First-principles data

## CaYS2 (P4/mmm)
MACE-MPA-0 (machine-learned potential) results
volume: 22.0 Å³ per atom

## Ta3FeNi (Cmme), 2:2 superlattice
PET-OMat-S (machine-learned potential) results
volume: 15.4 Å³ per atom

## HfSnPb (Amm2), 1:1 superlattice
r2SCAN meta-GGA results
volume: 23.8 Å³ per atom

## D022 titanium trialuminide (I4/mmm)
r2SCAN meta-GGA results
volume: 15.6 Å³ per atom

## PdPtSi (P63mc)
PET-OMat-S (machine-learned potential) results
volume: 15.3 Å³ per atom

## LiCuAl2Se2S2 (P-4), 2:2 superlattice
GGA-PBEsol results
volume: 20.4 Å³ per atom

## NbVSe4 (R3m), 2:2 superlattice
rev-vdW-DF2 results
volume: 20.6 Å³ per atom

## FrZnAs (P-6m2)
vdW-DF-cx results
volume: 30.9 Å³ per atom

## Ca2Pd2In (Immm)
r2SCAN meta-GGA results
volume: 23.1 Å³ per atom

## YScN2 (P4/nmm), 2:2 superlattice
GGA-PBEsol results
volume: 12.8 Å³ per atom

## ordered Ta0.5Nb0.5N (Pmma), 3:3 superlattice
GGA-PBEsol results
volume: 10.4 Å³ per atom

## VMoNi4 (Pmmn), 2:2 superlattice
HSE12s results
volume: 11.3 Å³ per atom

## Ti2TaNb (Pmm2), 1 + 1 superlattice
MACE-MPA-0 (machine-learned potential) results
volume: 17.6 Å³ per atom

## Ba2MgCu3Sb2P2 (Pm), 2:2 superlattice
PET-OMAD-S (machine-learned potential) results
volume: 21.3 Å³ per atom

## MoPt3 (Pm-3m)
EAM (force field) results
volume: 15.3 Å³ per atom

## Rh2PtTi4 (R-3m)
GGA-PBEsol results
volume: 15.7 Å³ per atom

## ZrMnZn3Cu (R3m)
r2SCAN meta-GGA results
volume: 14.7 Å³ per atom

## WRh2Co (Ama2)
r2SCAN meta-GGA results
volume: 13.4 Å³ per atom

## Hf2OsIn3 (P6_3/mmc)
PET-OMAD-S (machine-learned potential) results
volume: 19.6 Å³ per atom

## Zr2WAu (P4/mmm)
r2SCAN meta-GGA results
volume: 19.3 Å³ per atom

## TiNb2Mo3 (Cmmm)
PET-OMat-S (machine-learned potential) results
volume: 16.6 Å³ per atom

## PtSn4-type IrSn4
r2SCAN meta-GGA results
volume: 23.2 Å³ per atom
observed: IrSn4 (I41/acd): volume = 22.66 Å³/atom (diffraction)

## Zr4RhFe (I422)
PET-OMat-S (machine-learned potential) results
volume: 19.4 Å³ per atom

## Ta3Zn (Pm-3n)
GGA-PBEsol results
volume: 16.7 Å³ per atom

## Nb3TaTiMo2 (R3m), 1:1 superlattice
PET-OMat-S (machine-learned potential) results
volume: 17.3 Å³ per atom

## TaVIr2 (P4/mmm), 4 + 4 superlattice
r2SCAN meta-GGA results
volume: 14.8 Å³ per atom

## Nb2B3 (Cmcm)
r2SCAN meta-GGA results
volume: 10.1 Å³ per atom

## CsTmO2 (R-3m)
SevenNet-0 (machine-learned potential) results
volume: 18.2 Å³ per atom

## MnCoFe2 (P4/mmm), 4:4 superlattice
PET-OMat-S (machine-learned potential) results
volume: 11.3 Å³ per atom

## SrNiRuSiGe (Imm2), 3:3 superlattice
SevenNet-0 (machine-learned potential) results
volume: 18.5 Å³ per atom

## B8 aluminum arsenide
sX-LDA results
volume: 17.3 Å³ per atom
observed: AlAs (F-43m): volume = 22.67 Å³/atom (diffraction)

## BaSr3In4As2P2 (I4mm), 1 + 1 superlattice
r2SCAN meta-GGA results
volume: 31.0 Å³ per atom